Calculations on SnGaAg6 [P-6m2] with r²SCAN yield a mean atomic volume of 17.9 Å^3/atom. Calculations on AlNaK2AsP [Ima2] with PET-OMat-S (machine-learned potential) yield a mean atomic volume of 27.0 Å^3/atom. With PET-MAD-S 1.6 (machine-learned potential), we obtain for ThRu2B2 [Fddd] a mean atomic volume of 14.7 Å^3/atom. Calculations on Sn3S4Se2 [C2/m] with PET-MAD-S 1.6+D3(BJ) (machine-learned potential) yield a mean atomic volume of 24.0 Å^3/atom. Calculations on SnPtS2Se2 [Pm] with PBE+D3(BJ) yield a mean atomic volume of 21.2 Å^3/atom. Calculations on ZrHfC2 [R-3m] with PET-OMat-S (machine-learned potential) yield a mean atomic volume of 12.8 Å^3/atom. Calculations on BiSb3S4Br4 [Pm] with PBE+D3(BJ) yield a mean atomic volume of 26.2 Å^3/atom. Calculations on ZnHg3Cd2Te6 [Cm] with Stillinger-Weber (force field) yield a mean atomic volume of 32.8 Å^3/atom. Calculations on aluminum tantalate [Cmc2_1] with GGA-PBE yield a mean atomic volume of 12.3 Å^3/atom. As measured, AlTaO4 (C2/m) has a volume of 11.73 Å³/atom (diffraction). Calculations on MoWGeSi3 [Amm2] with GGA-PBE yield a mean atomic volume of 14.1 Å^3/atom. Calculations on SnGeTe2 [Cm] with GGA-PBEsol yield a mean atomic volume of 28.5 Å^3/atom. Calculations on HfTiSn2O8 [P3m1] with GGA-PBEsol yield a mean atomic volume of 28.0 Å^3/atom. Calculations on rock-salt HfN [Fm-3m] with GGA-PBE yield a mean atomic volume of 11.7 Å^3/atom. As measured, HfN (Fm-3m) has a volume of 11.53 Å³/atom (diffraction). With GGA-PBEsol, we obtain for AlMnSc2C [P4/mmm] a mean atomic volume of 14.9 Å^3/atom. With GGA-PBEsol, we obtain for yttrium tantalate [P2_1] a mean atomic volume of 11.7 Å^3/atom. Experiment gives YTaO4 (P2/c) a volume of 12.22 Å³/atom (diffraction). Calculations on Cd3ZnSe4 [I-42m] with MACE-MPA-0+D3(BJ) (machine-learned potential) (remark: doubtful: it relaxed to a cell whose proportions differ from the given one's by over 8%) yield a mean atomic volume of 25.6 Å^3/atom.